Computed values

We ran GGA-PBEsol on orthorhombic IrPdGe2 (Pmn2_1, No. 31) and found that its average volume per atom is 16 A^3/atom. We ran r²SCAN on orthorhombic HfSnO4 (Cmmm, No. 65) and found that its average volume per atom is 12 A^3/atom. We ran HSE on monoclinic Cs2NaLi2Br5 (C2/m, No. 12) and found that its average volume per atom is 33 A^3/atom. We ran r²SCAN on orthorhombic CaZnAl (Imm2, No. 44) and found that its average volume per atom is 22 A^3/atom. We ran HSE on monoclinic LuO2 (C2/m, No. 12) and found that its average volume per atom is 12 A^3/atom. When triclinic InGa4AlAs2N4 (P1, No. 1) is calculated with PET-MAD-S 1.6 (machine-learned potential), the average volume per atom is 15 A^3/atom. We ran GGA-PBEsol on orthorhombic HfTi2GeO8 (Cmmm, No. 65) and found that its average volume per atom is 11 A^3/atom. When rhombohedral Fe2Co3 (R-3m, No. 166) is calculated with GGA-PBEsol, the average volume per atom is 11 A^3/atom. We ran GGA-PBEsol on Fe4CoPd2Cu (P4/mmm) and found that its average volume per atom is 12 A^3/atom. We ran SevenNet-l3i5 (machine-learned potential) on tetragonal LaZnAs2 (P4/nmm, No. 129) and found that its average volume per atom is 23 A^3/atom. We ran r²SCAN on monoclinic Sc3HfTiN4 (C2/m, No. 12) and found that its average volume per atom is 12 A^3/atom. We ran MACE-MPA-0 (machine-learned potential) on orthorhombic Sr3CaGe2O8 (Amm2, No. 38) and found that its average volume per atom is 13 A^3/atom. We ran GGA-PBEsol on Cu3Au-type HfIr3 and found that its average volume per atom is 15 A^3/atom. As measured, HfIr3 (Pm-3m) has a volume of 15.23 Å³/atom (diffraction). When tetragonal Ti3Cu2 (I4/mmm, No. 139) is calculated with EAM (force field), the average volume per atom is 15 A^3/atom. When güggenite (MgCu2O3) is calculated with GGA-PBEsol, the average volume per atom is 10 A^3/atom. In experiments on it, the volume is 9.94 Å³/atom (diffraction). We ran GGA-PBEsol on Sn3Si4C3 (Cm) and found that its average volume per atom is 16 A^3/atom.